DFT results

r2SCAN predicts that Au2P4Sr [Fddd, orthorhombic] (T = 600 K) has a lattice thermal conductivity of 1.3 W/(m K), an isotopically pure lattice thermal conductivity of 1.3 W/(m K), a lattice thermal conductivity in 100 nm grains of 1.2 W/(m K), a lattice thermal diffusivity of 0.70 mm²/s, an isochoric heat capacity of 1.80 MJ/(m³ K) and a heat capacity weighted anharmonic linewidth percent of frequency of 3.8. r2SCAN predicts that Ba4O10Zr3 [I4/mmm, tetragonal] (T = 300 K) has a cubic forces at classical thermal displacements percent of harmonic of 15, a four phonon percent of heat carrying phonons scattering of 21 and a tunnelling percent of conductivity of 18. r2SCAN gives orthorhombic perovskite O3ScY a compliances at 0 K (S11) of 3.80 1/TPa, a compliances at 0 K (S22) of 5.93 1/TPa, a compliances at 0 K (S33) of 4.35 1/TPa, a compliances at 0 K (S12) of -1.54 1/TPa, a compliances at 0 K (S13) of -0.98 1/TPa and a compliances at 0 K (S23) of -1.61 1/TPa. r2SCAN+rVV10 gives C6H14Cl4N4 [Pnnm, orthorhombic] a vibrational free energy (50 K) of 216 meV/atom, a vibrational free energy (100 K) of 215 meV/atom, a vibrational free energy (200 K) of 209 meV/atom, a vibrational free energy (298 K) of 200 meV/atom, a vibrational free energy (600 K) of 151 meV/atom and a vibrational free energy (1000 K) of 50 meV/atom. r2SCAN gives AlCOY [P6_3mc, hexagonal] a rms displacement at 298 K (Y, c) of 0.079 Å, a rms displacement at 298 K (Y, perpendicular to c) of 0.056 Å, a rms displacement at 298 K (Al, c) of 0.055 Å, a rms displacement at 298 K (Al, perpendicular to c) of 0.068 Å, a rms displacement at 298 K (C, c) of 0.073 Å and a rms displacement at 298 K (C, perpendicular to c) of 0.063 Å. HSE06 with spin–orbit coupling predicts that holes in SrMg2WN4 [Pmn21] has a Seebeck coefficient at 900 K (doping 1e+18 per cm³) of 827 μV/K, a Seebeck coefficient at 900 K (doping 1e+19 per cm³) of 629 μV/K, a Seebeck coefficient at 900 K (doping 1e+20 per cm³) of 431 μV/K and a Seebeck coefficient at 900 K (doping 1e+21 per cm³) of 235 μV/K. r2SCAN gives CsNb3O10Sr2 [P4/mmm, tetragonal] (remark: has imaginary modes; without LO-TO splitting) a top optical phonon of 944 cm-1. r2SCAN predicts that Al5P3Se3 [Pmm2, orthorhombic] has a Frohlich mass (hole) of 1.6 m_e and a Frohlich mass (electron) of 0.39 m_e. r2SCAN predicts that La4O12Ti3 [R-3, rhombohedral] (T = 300 K) has a median free path (heat carriers) of 24 nm, a median speed (heat carriers) of 3.0 km/s and a median lifetime (heat carriers) of 6.2 ps. r2SCAN predicts that Hf [P6/mmm, hexagonal] (T = 600 K) (remark: metallic, and in good metals electrons carry most of the heat; by r2SCAN, their part is 20 W/(m K) at 300 K; the lattice part leaves out scattering by electrons, so may be too high) has a lattice thermal conductivity (a) of 3.1 W/(m K), a lattice thermal conductivity (b) of 3.1 W/(m K) and a lattice thermal conductivity (c) of 7.4 W/(m K). r2SCAN with spin–orbit coupling gives La3S6Sb [Cmc2_1, orthorhombic] a undoped carriers of each sign (900 K) of 3.6e+16 per cm³. r2SCAN gives Ta2S [Pbcm] (at 300 K) (remark: metallic, and in good metals electrons carry most of the heat; the lattice part leaves out scattering by electrons, so may be too high) a lattice thermal conductivity of 8.1 W/(m K), an isotopically pure lattice thermal conductivity of 8.2 W/(m K), a lattice thermal conductivity in 100 nm grains of 4.9 W/(m K), a lattice thermal diffusivity of 3.8 mm²/s, an isochoric heat capacity of 2.16 MJ/(m³ K) and a heat capacity weighted anharmonic linewidth percent of frequency of 0.56. r2SCAN gives BaCaSn [P6_3mc, hexagonal] (remark: has imaginary modes; may be too low, without LO-TO splitting) a highest phonon frequency of 187 cm-1. r2SCAN+rVV10 gives Sr2ZnP2 [Ibam] a vibrational free energy (50 K) of 30 meV/atom, a vibrational free energy (100 K) of 26 meV/atom, a vibrational free energy (200 K) of 6 meV/atom, a vibrational free energy (298 K) of -24 meV/atom, a vibrational free energy (600 K) of -161 meV/atom and a vibrational free energy (1000 K) of -402 meV/atom. Experiment gives GeSb2Te4 (trigonal layered septuple-layer structure with Ge/Sb site disorder, R-3m) a Debye temperature of 164 K (single crystal, calorimetric, low-temperature heat capacity fit). r2SCAN+rVV10 predicts that GeSb2Te4 [R3m, rhombohedral] has a mean phonon frequency of 93 cm-1, a Debye temperature of the mean phonon frequency of 179 K, a widest phonon gap of 0 cm-1, a zero point energy of 17.3 meV/atom and an isochoric specific heat at 298 K of 0.207 J/(g K). r2SCAN predicts that F8HgK3Rb3 [R-3m, rhombohedral] has a rms displacement at 298 K (Rb, c) of 0.127 Å, a rms displacement at 298 K (Rb, perpendicular to c) of 0.151 Å, a rms displacement at 298 K (K, c) of 0.149 Å, a rms displacement at 298 K (K, perpendicular to c) of 0.133 Å, a rms displacement at 298 K (Hg, c) of 0.120 Å and a rms displacement at 298 K (Hg, perpendicular to c) of 0.120 Å.